Simulation summary

The (110) surface of AgSn2 (I4/mmm) (11.4 Å film) was studied in PBE, where its work function equals 4.19 eV.
Within LDA, the (100) face of rammelsbergite (nickel diarsenide) (9.3 Å film) is found to have a work function of 4.98 eV.
the MoFeSi2(001) surface (P21, #4) (4.7 Å film) was studied in PBEsol, where its work function equals 4.02 eV.
Within rev-vdW-DF2, the NbScC2(11-20) surface (R-3m, #166) (4.8 Å film) is found to have a work function of 4.03 eV.
A B-on-P substitution (B_P) in a sheet of Ti2Te2P (25% B) was studied in LDA, where its work function equals 5.26 eV.
Within PBEsol, the body-centered tetragonal indium(001) surface (8.6 Å film) is found to have a work function of 4.06 eV. In experiments on In (I4/mmm), the work function is 4.09 eV (polycrystal, photoelectric effect).
the Hf2CN(11-20) surface (R-3m, #166) (8.0 Å film) was studied in PBE, where its work function equals 2.90 eV.
Within PBEsol, the (111) surface of L12 Fe3Pt (Pm-3m) (8.6 Å film) is found to have a work function of 4.92 eV.
the Cu3Au-type Ir3Zr(111) surface (4.6 Å film) was studied in r2SCAN, where its work function equals 4.39 eV.
A sheet of WTe2 (Pmn21) (1 layer) was studied in vdW-DF2, where its work function equals 4.60 eV. Experiment gives WTe2 (Pmn21) a work function of 4.9 eV ((001) face, laser ARPES).
A sheet of Bi2Te3-type In2Te3 (R-3m) (3 layers) was studied in LDA, where its work function equals 5.48 eV.
An ultrathin sheet of TaSTe (R3m, #160) (4 layers) was studied in r2SCAN+D3(BJ) (remark: doubtful), where its work function equals 4.96 eV.